First-principles data

[HSE06] ordered Mg0.5Zn0.5O (#156), Ga replacing Zn (GaZn) (site 3 of 3), doped with 16.7% gallium (remark: doubtful): net spin magnetisation per cell = 0.279 Bohr magnetons, maximum local spin moment = 0.092 Bohr magnetons
[PBEsol] zinc selenide (ZnSe): max. Γ phonon freq. (computed cell) = 213.6 cm⁻¹
[MACE-MPA-0 (machine-learned potential)] BrGe2P, Si replacing P (SiP) in a sheet, in-plane εxx = εyy = +2%, 1/8 substitution: substitutional energy = 0.4 eV
[rVV10] Al2Ge2Se5 (#164), isolated sheet, layer count 2: conduction band minimum below the vacuum level = 5.3 eV
[r²SCAN] CsCrCl3 (C2/m), (100) surface, 6.2 Å film (remark: not the ground state): mean distance to the closest neighbouring atom = 2.621 Å, separation of the film's two opposite outermost atomic planes = 4.014 Å, shortest interatomic contact = 2.374 Å
[PBE] bismuth selenochloride (BiSeCl) (#62), (001)-oriented surface, film thickness 15.6 Å: E_vac − E_VBM = 6.0 eV
[PBE] CoNi2Cu3 (Pmmm), (110) surface, 8.2 Å film: N(E) within ~0.2 eV of EF = 0.931 states/eV per atom, spin polarization near the Fermi level = -59.76 %, maximum local spin moment = 1.888 Bohr magnetons
[HSE06@PBE] ordered GaP0.4As0.6 (#44): calculated E_gap = 1.7 eV; vs lab value: GaP0.4As0.6 (alloy, F-43m): band gap 1.91 eV (300 K)
[PBE] indium (In), thin film exposing the (111) face, around 8 angstroms thick, outermost indium swapped out for niobium: mean distance to the closest neighbouring atom = 2.943 Å, distance between the outermost atomic planes = 5.436 Å, nearest-neighbor distance between a substituted site and the rest of the film = 2.718 Å
[PET-OMat-S (machine-learned potential)] ordered Ga0.75Al0.25P (#115), C replacing P (CP) (next to 4 Ga), sublattice concentration 1/16: substitutional energy = 2.5 eV
[BLYP] hafnium silicate (HfSiO4) (#65), (010)-oriented surface, film thickness 9.7 Å: conduction band minimum below the vacuum level = 5.4 eV
[PW91] tantalum(V) nitride (Ta3N5) (#63), (001)-oriented surface, film thickness 5.2 Å: E_vac − E_VBM = 5.2 eV; vs lab value: Ta3N5 (orthorhombic, Cmcm): ionisation energy 6.2 eV (nanostructure, UPS)
[PBEsol] S3Se3Sn2Ti, isolated sheet (remark: doubtful: the cell and its end members may not have kept one structure): mixing energy relative to isostructural TiSSe and SnSSe sheets = 62.78 meV per atom
[RPBE] antifluorite lithium oxide, (111)-oriented surface, film thickness 13.2 Å: γ_surf = 0.5 J/m^2
[PBE] ordered Ga0.5Al0.5Sb (#160), (11-20)-oriented surface, film thickness 4.3 Å: conduction band minimum below the vacuum level = 3.7 eV
[LDA] tetragonal rutile vanadium dioxide, (100)-oriented surface, film thickness 6.8 Å: γ_surf = 1.1 J/m^2
[MACE-MPA-0 (machine-learned potential)] ordered RuP0.5As0.5 (#26): frequency of the lowest Γ-point optical mode (negative values denote imaginary frequencies) = 87.81 cm⁻¹
[r²SCAN] ordered Zr0.5Ti0.5N (#156): unit cell dimension a = 3.069 Å, lattice parameter c = 5.305 Å
[PBEsol] CdAl2SnSb4 (Cm), (010) surface, 9.0 Å film: calculated E_gap = 0.3 eV
[PET-OMAD-S (machine-learned potential)] Ga4Ti2Y (#139): V/N = 17 Å³/atom; vs lab value: volume 17.65 Å³/atom (diffraction)
[revPBE] BiNa2O6V (#146) (remark: doubtful): electron effective mass = 0.57 m0
[LDA] Sc2Ti2O7 (C2/m): enthalpy of formation = -3.7 eV per atom
[PBEsol] AsGa2In4P3Sb2 (#8): V/N = 27 Å³/atom
[PET-OMat-S (machine-learned potential)] W (Im-3m), neutral W vacancy, 32-atom cell, from the pure elements: formation energy = 3.3 eV; vs lab value: W (bcc, Im-3m): vacancy formation energy 3.6 eV (quenching)